First-principles data

We ran HSE06 hybrid DFT on monoclinic BaNdInO4 (P21/c, #14) (remark: 4f levels left out) and found that its calculated bandgap energy is 4.3 eV.
When Ra8Bi4O17 (Cm) is calculated with r2SCAN meta-GGA, the calculated bandgap energy is 1.4 eV.
We ran r2SCAN meta-GGA on HoNiAl (P-62m) (remark: 4f levels left out) and found that its calculated bandgap energy is 0.0 eV.
When orthorhombic Ca2InSbN4 (Pmn21, #31) is calculated with HSE06 hybrid DFT, the calculated bandgap energy is 2.0 eV.
When orthorhombic In4SnO7 (Pmn21, #31) is calculated with DD-r2SCANH with spin-orbit coupling, the calculated bandgap energy is 3.1 eV.
Experimentally, SrFeO3 (Pm-3m) has a band gap of 0.0 eV (film, ellipsometry). We ran HSE06 hybrid DFT on cubic perovskite SrFeO3 and found that its calculated bandgap energy is 0.0 eV.
We ran HSE06 hybrid DFT on trigonal NaLiCdO2 (P3m1, #156) and found that its calculated bandgap energy is 2.4 eV.
We ran HSE06 hybrid DFT on tetragonal AgMg2GaTe4 (I-42m, #121) and found that its calculated bandgap energy is 2.1 eV.
When monoclinic TlNbO4 (P2/c, #13) is calculated with HSE06 hybrid DFT, the calculated bandgap energy is 3.6 eV.
When MgHgZn2S4 (I-42m) is calculated with HSE06 hybrid DFT, the calculated bandgap energy is 2.7 eV.
When Y2Si3O9 (P63/mcm) is calculated with GW (G0W0 from HSE06), the calculated bandgap energy is 8.1 eV.
Experimentally, ZnTe (P63mc) has a band gap of 2.3 eV (nanostructure, micro-photoluminescence of single nanowires at room temperature). When wurtzite ZnTe (P63mc) is calculated with G0W0 with spin-orbit coupling, the calculated bandgap energy is 2.3 eV.
When Sc2PbS (P63/mmc) is calculated with rev-vdW-DF2, the calculated bandgap energy is 0.0 eV.
When orthorhombic RbAg2Br3 (Cmcm, #63) is calculated with GW (G0W0 from HSE06), the calculated bandgap energy is 4.3 eV.
Experimentally, Sb2Te3 (R-3m) has a band gap of 0.3 eV (tetradymite, 298 K). We ran r2SCAN+rVV10 on rhombohedral Sb2Te3 and found that its calculated bandgap energy is 0.3 eV.
We ran HSE06 hybrid DFT on monoclinic HfV2O6 (C2/m, #12) and found that its calculated bandgap energy is 3.0 eV.
In the lab, In0.75Al0.25P (alloy, P63mc) shows a band gap of 2.05 eV (nanostructure, 300 K, cathodoluminescence). When cubic ordered In0.75Al0.25P (P-43m, #215) is calculated with HSE06 hybrid DFT, the calculated bandgap energy is 2.1 eV.
We ran r2SCAN meta-GGA on tetragonal LaNiGe3 (I4mm, #107) and found that its calculated bandgap energy is 0.0 eV.
When tetragonal ScTiP (P4/nmm, #129) (non-spin-polarized) is calculated with r2SCAN meta-GGA, the calculated bandgap energy is 0.0 eV.
When monoclinic Fe5Pd7 (C2/m, #12) is calculated with r2SCAN meta-GGA, the calculated bandgap energy is 0.0 eV.
We ran HSE06 hybrid DFT on tetragonal MgBeSe2 (I-42d, #122) and found that its calculated bandgap energy is 3.6 eV.
We ran an optimally tuned hybrid with spin-orbit coupling on monoclinic Bi2ClF5 (P21/m, #11) and found that its calculated bandgap energy is 5.5 eV.
We ran HSE06+D3 on AgZnInSe3 (Cm) and found that its calculated bandgap energy is 1.0 eV.
When CaB2C6 (Fmm2) is calculated with HSE06 hybrid DFT, the calculated bandgap energy is 1.0 eV.